First-principles data

rVV10 run on C13H10N4S5 [C2, No. 5], at 0.5 GPa finished: cell volume per atom = 11.9 Å³/atom
HSE12s run on Ta3Ag [Cmmm], at 8 GPa finished: cell volume per atom = 17.1 Å³/atom
vdW-DF3-opt2 run on AuS [P21/c, No. 14] finished: cell volume per atom = 20.4 Å³/atom
r2SCAN+D3(BJ) run on ZrICl [P1, No. 1], P1 order finished: cell volume per atom = 28.2 Å³/atom
DFT-r2SCAN run on NbPtAg3Pd [C2/m, No. 12] finished: cell volume per atom = 16.4 Å³/atom
DFT-r2SCAN run on Mg2GeO4 [I-42d], -1.5% biaxial strain in the (001) plane finished: cell volume per atom = 11.9 Å³/atom [measured: unstrained Mg2GeO4 (Fd-3m): volume 10.01 Å³/atom (diffraction)]
DFT-r2SCAN run on BaPd2Cd [Pmmn] finished: cell volume per atom = 25.6 Å³/atom
DFT-r2SCAN run on PbZnTe2 [R-3m, No. 166] finished: cell volume per atom = 28.8 Å³/atom
HSE12s run on PdCoO2 delafossite finished: cell volume per atom = 10.0 Å³/atom
DFT-PBEsol run on Be2Zn3S5 [R3m, No. 160], at 2.5 GPa finished: cell volume per atom = 16.7 Å³/atom
DFT-r2SCAN run on Sn3As4 [P-43m, No. 215] finished: cell volume per atom = 28.1 Å³/atom
DFT-r2SCAN run on CuCdGaS3 [Cm, No. 8], P1 order with 57% unlike pairs finished: cell volume per atom = 20.7 Å³/atom
PET-OMat-S (machine-learned potential) run on Zr2Ti2Au [Cmmm, No. 65] finished: cell volume per atom = 19.6 Å³/atom
DFT-r2SCAN run on Pd2AgSb [P4/mmm, No. 123] finished: cell volume per atom = 17.3 Å³/atom
DFT-PBEsol run on MnCo3Al2 [P-3m1, No. 164] finished: cell volume per atom = 11.2 Å³/atom
HSEsol run on ZrFePd2 [I4/mmm, No. 139] finished: cell volume per atom = 15.5 Å³/atom
DFT-r2SCAN run on L10 AuCu finished: cell volume per atom = 14.5 Å³/atom [measured: volume 14.39 Å³/atom (diffraction)]
DFT-HSE06 run on Mg2TiO4 [Imma, No. 74] finished: cell volume per atom = 10.7 Å³/atom
DFT-PBEsol run on Fe5Pt4Ni [Pmmm, No. 47], +3.6% biaxial strain in the (001) plane finished: cell volume per atom = 13.6 Å³/atom
rVV10 run on C3H3BrN2O3 [P21/m, No. 11] finished: cell volume per atom = 11.7 Å³/atom
MS2 run on ZrPt3 [I4/mmm, No. 139] finished: cell volume per atom = 16.0 Å³/atom [measured: ZrPt3 (Pm-3m): volume 15.88 Å³/atom (diffraction)]
r2SCAN-L run on Cu3BiS4 [P-43m, No. 215] finished: cell volume per atom = 20.5 Å³/atom
DFT-PBEsol run on Ba2CaAs2 [Cmc21, No. 36] finished: cell volume per atom = 34.7 Å³/atom
DFT-r2SCAN run on Y2GaAlN4 [C2/m], +0.5% uniaxial strain along [010] finished: cell volume per atom = 11.7 Å³/atom
DFT-PBEsol run on β-cristobalite SiO2 [I-42d, No. 122], -1.2% biaxial strain in the (100) plane finished: cell volume per atom = 14.7 Å³/atom [measured: unstrained SiO2 (P3221): volume 12.57 Å³/atom (diffraction)]
DFT-PBEsol run on La2Pd2Au3 [C2/m] finished: cell volume per atom = 20.9 Å³/atom
vdW-DF2 run on La3BiSe2 [P-3m1, No. 164], at 0.5 GPa finished: cell volume per atom = 33.6 Å³/atom
DFT-r2SCAN run on In2Al2SeS3 [Cm, No. 8], Cm order with 60% unlike pairs finished: cell volume per atom = 26.2 Å³/atom
LDA+SOC run on InPt5Pd2 [I4/mmm, No. 139] finished: cell volume per atom = 15.0 Å³/atom
MEAM (force field) run on C4Si [R3m, No. 160], -1.2% uniaxial strain along [0001] finished: cell volume per atom = 6.8 Å³/atom
rVV10 run on monoclinic benzene (C6H6) [P21/c] finished: cell volume per atom = 9.2 Å³/atom [measured: volume 8.31 Å³/atom (120 K, diffraction)]
DFT-PBEsol run on YSc3Pd8Cu4 [Immm, No. 71], +1.5% uniaxial strain along [001] finished: cell volume per atom = 15.3 Å³/atom